NiAl4Ga (space group P4/mmm) (on the lattice of NiAl4Si) was studied in HSE06, where its calculated band gap Eg equals 0.00 eV.
In the lab, unstrained CaMoO4 (I41/a) shows a band gap of 4.76 eV (single crystal, optical absorption edge). scheelite-type CaMoO4 (space group I4_1/a, #88) ((001) biaxial strain, ε = +1%) was studied in HSE06, where its calculated band gap Eg equals 4.89 eV.
Ta4WRu3 (space group P4/mmm) was studied in AM05, where its calculated band gap Eg equals 0.00 eV.
In the lab, unstrained LiF (rock salt, Fm-3m) shows a band gap of 13.7 eV (mostly low-temperature values). LiF ((110) biaxial strain, ε = -1.6%) was studied in DD-r²SCANH, where its calculated band gap Eg equals 15.70 eV.
Experiment gives KTaO3 (Pm-3m) a band gap of 3.5 eV (n-type). Within DD-r²SCANH, KTaO3 (space group R-3, #148) is found to have a calculated band gap Eg of 7.69 eV.
HfV2N (space group P4/nmm, #129) (at the lattice parameters of HfTa2N) was studied in MS1 (remark: doubtful: the cell isn't fully relaxed), where its calculated band gap Eg equals 0.00 eV.
Within HSE06, CoBi2O6 (space group P-31m, #162) (uniaxial [0001] strain of +1.6%) (remark: doubtful) is found to have a calculated band gap Eg of 1.10 eV.
Within HSE06, Ga3In2As4Sb (space group Imm2) is found to have a calculated band gap Eg of 0.33 eV.